DFT results

## hexagonal Laves phase Cr₂Ta, pressurized to 15 GPa
DFT-PBE results
DOS near E_F (about ±0.4 eV): 0.920 states/eV per atom

## SnSSe [No. 8], Cm ordering, 42% unlike pairs
PBEsol+D3 results
remark: doubtful: it includes the strain energy of another functional's geometry
ΔE_f: -0.4 eV atom⁻¹

## NiCoO2 [R-3m], on the lattice of PtCoO2
DFT-PBEsol results
mean magnitude of the group velocity on the Fermi surface: 1.488 10⁵ m/s
highest spin moment of any atom: 0.671 μB

## ordered SnS₁.₂₅Se₀.₇₅, sheet, uniaxial strain ε_yy = -1%, y in-plane and ⊥ shortest lattice vector
DFT (LDA) results
remark: doubtful
ionization energy: 6.2 eV

## ZrS₂, sheet, uniaxial strain of +2% parallel to the shortest primitive vector
r2SCAN+rVV10 results
ionization energy: 6.8 eV

## L12 NbCo3 [Pm-3m]
PET-OMat-S (machine-learned potential) results
lowest zone-center optical phonon frequency (negative if imaginary): 177.1 1/cm

## SnHfPb₂O₆ [No. 25], ε_biax = -2% in the (010) plane
PET-OMat-S (machine-learned potential) results
strain energy per atom: 8.732 meV atom⁻¹
avg. in-plane stress (+ = tension): -5.054 GPa

## LiInO [No. 123], ε_biax = -1.5% in the (001) plane
SevenNet-l3i5 (machine-learned potential) results
strain energy per atom: 3.730 meV atom⁻¹
avg. in-plane stress (+ = tension): -3.046 GPa

## ordered Ga₀.₄Al₀.₆Sb [No. 8]
DFT-PBE results
cell parameter a: 14.60 Å
cell length b: 4.408 Å
c-axis lattice parameter: 10.78 Å
density: 4.565 g/cm³
mean nearest-neighbour distance: 2.694 Å
β (conventional cell): 119.6 deg

## Ga3AlO6 [R3], -0.75% uniaxial strain along [0001]
PET-OMat-S (machine-learned potential) results
mean atomic volume: 10 Å³/atom

## Cu₁₀HfCa [No. 191]
DFT-PBEsol results
density: 8.537 g/cm³
mean nearest-neighbour distance: 2.508 Å
cell parameter a: 4.875 Å
c-axis lattice parameter: 8.070 Å
first-shell ⟨d⟩ at the Cu site: 2.543 Å

## Cs2PdBr6 [Fm-3m], on the lattice of Cs2PdI6
DFT-PBEsol results
remark: without LO-TO splitting
ω_max(Γ): 254 1/cm
experiment: unstrained Cs2PdBr6 (Fm-3m): highest zone-centre phonon 255 cm⁻¹ (powder, far-infrared ATR peak)